Simulation summary

1. CdI2-type platinic oxide, sheet, layer count 4: rev-vdW-DF2 electron affinity (EA) 5.86 eV
2. Zn2SSe [R3m], (11-20) surface, 7.8 Å film: HSE06@PBE electron affinity (EA) 3.34 eV
3. Ta2NbC3 [C2/m]: DFT (PBE) mean density of states in a window of roughly ±0.4 eV centred on EF 0.328 states/eV per atom
4. θ-Al2O3 [C2/m], (100) surface, 17.4 Å film: HSEsol ionization energy 8.21 eV
5. AlB3P4 [P-43m]: WC (remark: doubtful: it includes the strain energy of another functional's geometry) mixing energy relative to BP and AlP in the F-43m structure 258.1 meV atom⁻¹
6. elemental iron [Fm-3m]: EAM (force field) atomic volume 12.2 Å3/atom; vs expt.: Fe (Im-3m): volume = 11.73 Å³/atom (diffraction)
7. TaCs3O8 [I-42m]: PBE0@PBE calculated bandgap 6.62 eV
8. (010) Ga2AlInP4 surface [Cm], 9.9 Å thick film: HSE06@PBE electron affinity (EA) 3.68 eV
9. 2H-tungsten(IV) telluride [P6_3/mmc]: optB86b-vdW atomic volume 25.4 Å3/atom
10. LaNiBP [P4/nmm], (100) surface, 10.1 Å film: DFT (PBE) work function φ 3.13 eV
11. MoWN2 [P6_3/mmc]: DFT (PBE) mean density of states in a window of roughly ±0.2 eV centred on EF 0.357 states/eV per atom
12. (001) bcc indium metal surface, 11.5 Å thick film: SCAN (remark: doubtful: it includes the strain energy of another functional's geometry) surface energy γ 0.41 J/m^2; vs expt.: In (I4/mmm): mean surface energy = 0.674 J/m² (high temperature, near melting point)
13. Li3Al2GaO6 [C2/m]: DFT (PBEsol) longitudinal sound velocity vl (polycrystalline) 8.274 km s⁻¹, shear sound speed (polycrystalline) 4.940 km s⁻¹, Debye temperature from elastic constants 803.1 K
14. (001) NiCoGeSi surface [P2_1], 4.5 Å thick film: DFT (PBEsol) work function φ 4.62 eV
15. YCsO2 [P6_3/mmc], neutral interstitial oxygen (O_i), 32-atom supercell: DFT (PBEsol) greatest distance moved by any host atom 0.927 Å
16. MoWS3Se [P3m1], neutral antisite sulfur on the molybdenum sublattice (SMo), 24-atom supercell: DFT (PBEsol) total spin magnetic moment of the cell 0.000 Bohr magnetons, highest spin magnetic moment among all atomic sites 0.000 Bohr magnetons